First-principles data

## MgScCu4 in F-43m, +2% uniaxial strain along [111]
r2SCAN results
wavenumber of the lowest-lying optical phonon at the Brillouin zone centre (negative if imaginary): 116.6 cm^-1

## ScFrSe2 in R-3m
HISS results
conduction-band effective mass: 0.45 m_e

## barium hexafluorostannate in R-3m
r2SCAN+D3(BJ)-ATM results
static k value: 8

## ordered Mg0.6Hg0.4O in I4/mmm
PBEsol results
density of states within about 0.2 eV of the Fermi energy: 0.095 states/eV per atom

## MoW5Pt2 in C2/m
r2SCAN+SOC results
remark: doubtful: it includes the strain energy of another functional's geometry
excess enthalpy over a mechanical mixture of P2/m Mo3Pt and P2/m W3Pt: 7.430 meV atom⁻¹

## ScSbCo2O6 in R3
SCAN+rVV10 results
remark: not the ground state; doubtful: it includes the strain energy of another functional's geometry
ΔEf: -2.1 eV per atom

## Ba3Al2WO9 in P-3m1
r2SCAN results
remark: doubtful
directionally averaged hole effective mass (harmonic mean): 1.336 m_e

## B2Al4AsSb5 in P3m1
BLYP results
volume: 27 A^3/atom

## Ti5TaC3N3 in P4mm
PBEsol results
stiffness matrix element C33: 622.2 GPa
stiffness matrix element C44: 184.5 GPa
Poisson's ratio (Voigt–Reuss–Hill average): 0.215
longitudinal sound velocity vl (polycrystalline): 9.029 km/s
transverse elastic wave velocity in the polycrystal: 5.442 km/s
ΘD (elastic): 836.8 K

## ordered In0.8Ga0.2As0.6Sb0.4 in R3m
HSE12s results
volume: 30 A^3/atom

## NiB in Cmcm, -1.5% uniaxial strain along [010]
AM05 results
volume: 8 A^3/atom
measured: unstrained NiB (Cmcm): volume 8.02 Å³/atom (diffraction)

## MgSnSe2 in P63mc, ε_[1-100] = -0.8%, uniaxial
r2SCAN+rVV10 results
a-axis lattice constant: 4.095 Å
lattice parameter c: 15.37 Å
mass density: 4.449 g/cm³
avg. NN distance rNN: 2.628 Å
d_min(Mg–first shell): 2.535 Å
largest Mg–ligand distance in the first coordination shell: 2.639 Å

## Ni2SrSiGe in Fmm2
PBEsol+DMFT results
largest screened d-shell local moment in the paramagnetic phase: 0.063 μB
largest instantaneous d-shell moment m_inst: 0.975 μB
QP mass enhancement: 1.177

## rocksalt hafnium mononitride, ε_[111] = -2.4%, uniaxial
OFR2 results
calculated energy gap: 0.0 eV
measured: unstrained HfN (Fm-3m): band gap 0 eV (a metal, no gap)

## MgZrCo4 in F-43m
PET-OMat-S (machine-learned potential) results
ΔEf: -0.2 eV per atom

## CoNiZr4 in I422
MACE-MPA-0 (machine-learned potential) results
remark: without LO-TO splitting
highest Γ-point phonon frequency: 180 cm^-1

## Ni8MoCr in P4/m
HSE06 results
density of states within about 0.4 eV of the Fermi energy: 0.631 states/eV per atom
G_VRH: 91.00 GPa
Hill Young's modulus EH: 242.6 GPa
Γ-point frequency of the computational cell's topmost phonon branch: 280.5 cm^-1
excess enthalpy over a mechanical mixture of I4/m MoNi4 and I4/m CrNi4: 4.909 meV atom⁻¹
Poisson's ratio (Voigt–Reuss–Hill average): 0.333

## Sn2NiF6 in P-3
LDA+U results
net spin moment: 0.2 μB per atom

## V2Fe in Cmcm
MACE-MPA-0 (machine-learned potential) results
volume: 12 A^3/atom

## ordered Cd0.25Hg0.5Zn0.25Te in Cm
PBEsol results
bulk modulus B: 43 GPa

## ZrSc4Ag in P4/mmm
optB88-vdW results
density of states within about 0.2 eV of the Fermi energy: 1.559 states/eV per atom

## dihafnium nitride in I41/amd
SevenNet-0 (machine-learned potential) results
remark: without LO-TO splitting
highest Γ-point phonon frequency: 422 cm^-1

## ordered Zr0.5Ti1.5PbO2 in Amm2
HSE06 results
volume: 16 A^3/atom

## tungstenite (tungsten disulphide) in P63/mmc, ε_[11-20] = +3%, uniaxial
LC-ωPBE results
calculated smallest valence-to-conduction band gap at the same k-point: 5.813 eV
measured: unstrained WS2 (P63/mmc): smallest direct gap 2.0 eV (300 K, A exciton transition energy, exciton binding not added)